## delafossite PdCoO₂ (space group R3̄m), -1.6% biaxial strain in the (10-10) plane
PET-OMat-S (machine-learned potential) results
remark: without LO-TO splitting
highest-frequency Γ mode without LO–TO splitting: 713 1/cm
experiment: unstrained PdCoO2 (delafossite, R-3m): highest zone-centre phonon 730 cm⁻¹ (single crystal)

## Pb2SnBr6 (space group R-3m), at 3 GPa
LDA results
remark: without LO-TO splitting
highest-frequency Γ mode without LO–TO splitting: 180 1/cm

## MgScPdIn (space group F4̄3m)
OFR2 results
density of states within about 0.2 eV of the Fermi energy: 0.507 states/eV per atom
average vF: 6.018 10⁵ m/s

## molybdenum (Mo)
WC results
density of states within about 0.4 eV of the Fermi energy: 0.649 states/eV per atom

## YPd2CuGa2 (space group P-3m1)
GGA-PBEsol results
bulk modulus B: 117 GPa

## VIr (space group C2/m)
vdW-DF3-opt2 results
V/N: 13.7 Å³ per atom
experiment: VIr (P4/mmm): volume 14.00 Å³/atom (diffraction)

## LiScPb₂O₆ (space group R3), -0.8% uniaxial strain along [11-20]
DD-RSH-CAM+SOC results
theoretical direct gap Eg,dir: 2.869 eV

## SrSe2 (space group C2/c)
mBJ results
theoretical direct gap Eg,dir: 1.227 eV

## Mg₃Sn₂Te₅ (space group C2/m)
r²SCAN results
formation enthalpy: -0.67 eV atom⁻¹

## Ge2NiCl6 (space group P-3)
LDA results
hole eff. mass (directional harmonic avg.): 1.608 m_0
largest atomic spin magnetic moment: 1.401 μB

## AgScGeO4 (space group I-4)
r²SCAN results
formation enthalpy: -2.08 eV atom⁻¹

## Mg₂NF (space group I4₁/amd), at 10 GPa
HSE06+BSE results
refractive index at 589 nm including excitonic effects: 1.954

## ReNiB₂ (space group Amm2)
HSEsol results
S-wave velocity of the polycrystalline material: 3.453 km s⁻¹
θD^el: 556.7 K

## Sr₂Ag₂Al (space group Immm)
r²SCAN results
lowest optical phonon frequency at Γ (imaginary shown as negative): 77.32 1/cm

## Ga₅PSb₄ (space group I4̄)
B3PW91 results
theoretical VBM–CBM gap: 1.27 eV

## CaMg₇O₈ (space group P3m1)
r2SCAN+D3(BJ) results
static dielectric constant κ: 6.1

## MnAg₈ (space group I4/mmm)
SevenNet-l3i5 (machine-learned potential) results
remark: not the ground state
bulk modulus B: 99 GPa

## potassium hexaiodotellurate (K₂TeI₆) (space group Fm3̄m)
AM05 results
lowest optical phonon frequency at Γ (imaginary shown as negative): -28.61 1/cm

## Au2CdHfSe2Te2 (space group Fmm2)
HSE results
formation enthalpy: -0.48 eV atom⁻¹

## Cd₄HgTe₅ (space group R3m), at 8 GPa
Stillinger-Weber (force field) results
lowest optical phonon frequency at Γ (imaginary shown as negative): 23.39 1/cm

## FrNiH (space group Cmcm), on the lattice of FrPdH
HSE results
remark: doubtful
theoretical VBM–CBM gap: 0.64 eV

## AlPd₂Ga (space group Cmcm)
HSE results
density of states within about 0.2 eV of the Fermi energy: 0.245 states/eV per atom

## CdHgZn2Se4 (space group P3m1), +6.75% shear strain between [11-20] and [1-100]
PET-OMAD-S (machine-learned potential) results
total energy per atom referenced to zero strain: 6.140 meV atom⁻¹
τ: 1.127 GPa

## rock-salt hafnium carbide (space group Fm3̄m), +1% uniaxial strain along [110]
HSE results
lowest optical phonon frequency at Γ (imaginary shown as negative): 406.2 1/cm

## Mg2Cd2Zn2Se3S3 (space group P1)
r²SCAN results
conduction-band effective mass: 0.18 m_0

## Ba₂GaBiO₆ (space group Fm3̄m)
vdW-DF2 results
V/N: 15.5 Å³ per atom

## ZrSn₃O₈ (space group I4̄2m)
r²SCAN results
average ε∞: 4.745
polarization-averaged long-wavelength refractive index: 2.178
refractive index difference ne − no: -0.072

## LuHAt2 (space group P63/mmc)
HSE06+D3 results
V/N: 27.9 Å³ per atom

## LaZnSi (space group P6̄m2), +2% biaxial strain in the (0001) plane
LDA results
V/N: 22.0 Å³ per atom

## HfFeIrAl (space group F-43m)
LDA results
remark: doubtful: the gap is so narrow that the bands may be crossed or inverted
theoretical direct gap Eg,dir: 0.127 eV

## HfZrSi2 (space group Amm2), on the lattice of HfZrGa2
r²SCAN results
electrical resistivity at 300 K: 21.2 μΩ cm

## In₂AlN₃ (space group I4̄m2), -0.75% biaxial strain in the (001) plane
r2SCAN-L results
V/N: 13.7 Å³ per atom